BaAs (space group C2/m) | PET-OMAD-S (machine-learned potential) | bulk modulus K 33 GPa
TaPt6Al (space group P4/mmm) | PET-OMat-S (machine-learned potential) | elastic constant C44 109.9 GPa | Voigt-Reuss-Hill Poisson ratio ν_VRH 0.328 | longitudinal sound speed in the polycrystalline material 4.405 km s⁻¹ | shear sound speed (polycrystalline) 2.231 km s⁻¹ | elastic Debye temperature θ_D 298.3 K
GaCsSbH (space group P3m1) | r2SCAN+D4 | volume per atom 28.2 Å³/atom
SnZn₃SeTe₃ (space group P4/mmm) | PET-OMAD-S (machine-learned potential) | volume per atom 24.0 Å³/atom
GaIn₅P₄As₂ (space group P3m1) | PET-MAD-S 1.6 (machine-learned potential) | volume per atom 25.7 Å³/atom
V₂NbC (space group Cmcm) | DFT (PBEsol) | enthalpy of formation -0.42 eV atom⁻¹
Au₂HPS₄ (space group P1) | PET-MAD-S 1.6 (machine-learned potential) | volume per atom 24.4 Å³/atom
Al₃Ga₃As₄Sb₂ (space group Cm) | r2SCAN meta-GGA | enthalpy of formation -0.39 eV atom⁻¹
Cu₂LiGe (space group Fm3̄m) | r2SCAN+rVV10 | volume per atom 12.3 Å³/atom [experiment: volume = 12.78 Å³/atom (diffraction)]
B2NP (space group R3m), +1.5% biaxial strain in the (0001) plane | r2SCAN meta-GGA (remark: without LO-TO splitting) | highest-frequency Γ mode without LO–TO splitting 1096 cm^-1
GaKTe₂ (space group I4/mcm) | PET-OMAD-S (machine-learned potential) | elastic constant C44 13.10 GPa | Voigt-Reuss-Hill Poisson ratio ν_VRH 0.219 | longitudinal sound speed in the polycrystalline material 2.846 km s⁻¹ | shear sound speed (polycrystalline) 1.707 km s⁻¹ | elastic Debye temperature θ_D 179.4 K
Au₂AgTa₃ (space group C2/m) | vdW-DF2 (remark: doubtful: it includes the strain energy of another functional's geometry) | energy of mixing ΔE_mix (reference states: TaAu and TaAg, both in space group P4/mmm) -9.510 meV per atom
In₄ScLa (space group P6/mmm) | HSE06 hybrid DFT | bulk modulus K 62 GPa
Al4NP2As (space group Pmm2) | HLE17 | average electron effective mass 0.27 m0
BiSbNb2O8 (space group P-1) | SevenNet-l3i5+D3(BJ) (machine-learned potential) | enthalpy of formation -2.08 eV atom⁻¹
BaCaAg2AsP (space group C2/m) | PET-MAD-S 1.6 (machine-learned potential) | shear sound speed (polycrystalline) 2.398 km s⁻¹ | elastic Debye temperature θ_D 274.4 K
AlCu₄Ti (space group Cmmm) | HSEsol | volume per atom 12.5 Å³/atom
Al₂In₃P₂Sb₃ (space group R3m) | MACE-MPA-0+D3(BJ) (machine-learned potential) | enthalpy of formation -0.08 eV atom⁻¹
Cs2MgI4 (space group I4/mmm) | BLYP | calculated energy gap 2.43 eV
CsHS (space group P2₁/m) | DFT (PBEsol) (remark: doubtful: two programs disagree under PBEsol) | static dielectric constant κ 12.9
Na₆S₂Se (space group I4/mmm) | PET-OMat-S (machine-learned potential) | volume per atom 24.7 Å³/atom
AlScB₂N₄ (space group Pm) | DFT (PBEsol) | orientationally averaged effective hole mass (harmonic average) 1.250 m0
Sc₃YO₈ (space group Cm), +1.6% biaxial strain parallel to (010), zero out-of-plane strain | DFT (PBEsol) | static dielectric constant κ 14.4
Ru5GeSi4 (space group P4/mmm) | HISS (remark: doubtful: the k-mesh, or the interpolation on it, may be too coarse) | DOS within ~0.2 eV of E_F 0.089 states/eV per atom
Bi₂Sb₂SeSTe₄ (space group P2/m) | r2SCAN+D3(BJ) | lowest ω_opt(Γ) (< 0 if imaginary) 38.48 cm^-1
GaCuNi₂ (space group I4̄m2), in the Ni₂CuAl lattice | DFT-LDA | calculated energy gap 0.00 eV
Ni₃Ta (space group Pm3̄m) | HSE06 hybrid DFT | enthalpy of formation -0.07 eV atom⁻¹
In₄NP₃ (space group R3m) | GFN1-xTB (tight binding) (remark: without LO-TO splitting) | highest-frequency Γ mode without LO–TO splitting 414 cm^-1
IrRbS₂ (space group R3̄m) | DFT (PBEsol) | enthalpy of formation -0.75 eV atom⁻¹
SnZn₂Ti₂ (space group Cmmm) | HSE06 hybrid DFT | DOS within ~0.2 eV of E_F 0.516 states/eV per atom | G_VRH 63.94 GPa | Young's modulus E in the Hill approximation 161.6 GPa | Voigt-Reuss-Hill Poisson ratio ν_VRH 0.264 | longitudinal sound speed in the polycrystalline material 5.373 km s⁻¹ | shear sound speed (polycrystalline) 3.043 km s⁻¹
Hg₂Cd₄S₃TeSe₂ (space group Cm) | HISS | volume per atom 27.8 Å³/atom
Co2HfSi2 (space group Fmmm) | r2SCAN-L | volume per atom 13.1 Å³/atom